First-principles data

At the vdW-DF-cx level, Zr3Ta2C5 in P-6m2, No. 187 shows a density of electronic states g(E) within roughly 0.2 eV on either side of the Fermi level of 0.558 states/eV per atom. At the PBEsol level, copper manganese tin selenide (Cu2MnSnSe4) in Fmm2, No. 42 shows a density of electronic states g(E) within roughly 0.4 eV on either side of the Fermi level of 0.250 states/eV per atom, a spin polarisation near the Fermi level of 14.26 % and a maximum atom-resolved spin moment of 4.507 μ_B. At the PET-MAD-S 1.6+D3(BJ) (machine-learned potential) level, BiSb3SeTe5 in R3m, No. 160 shows a lowest Γ-point phonon frequency excluding acoustic modes (imaginary reported as negative) of 17.48 cm-1. According to r²SCAN, AlY2Si2 in Immm, No. 71 (+0.75% isotropic strain within the (001) plane) has a volume per atom of 20.6 Å³/atom. Experimentally, unstrained AlY2Si2 (Immm) has a volume of 20.17 Å³/atom (diffraction). According to PBEsol, TaSiCSn in Pmn21 has a formation energy of 0.25 eV/atom. At the PET-MAD-S 1.6 (machine-learned potential) level, Ga2InP3 in Cm, No. 8 (under uniaxial strain of +2.25% in the [100] direction, other dimensions fixed) shows a strain energy of 4.652 meV/atom and a σ (uniaxial, tension positive) of 2.980 GPa. At the rev-vdW-DF2 level, ScBN2 in Amm2, No. 38 shows a volume per atom of 9.8 Å³/atom. At the SevenNet-l3i5 (machine-learned potential) level, GaMn3 in Pm, No. 6 (-0.75% isotropic strain within the (001) plane) (remark: doubtful) shows a strain energy of 1.139 meV/atom and an average in-plane stress (tensile positive) of -2.068 GPa. According to PET-MAD-S 1.6+D3(BJ) (machine-learned potential), ordered In0.5Al0.5Sb in P-4m2, No. 115 (under uniaxial strain of +2.4% in the [001] direction, other dimensions fixed) (remark: without LO-TO splitting) has a maximum zone-center phonon frequency (no LO-TO splitting) of 308 cm-1. At the GW (G0W0 from PBEsol) level, AlYN2 in P3m1, No. 156 shows a calculated bandgap energy of 2.72 eV. According to Stillinger-Weber (force field), ordered ZnSe0.5Te0.5 in P3m1, No. 156 (-3.6% [0001] uniaxial strain) has a volume per atom of 25.1 Å³/atom. At the rev-vdW-DF2 level, TiZrBa2O6 in P4/mmm, No. 123 (remark: doubtful) shows a hole effective mass (harmonic mean over directions) of 1.184 m_e.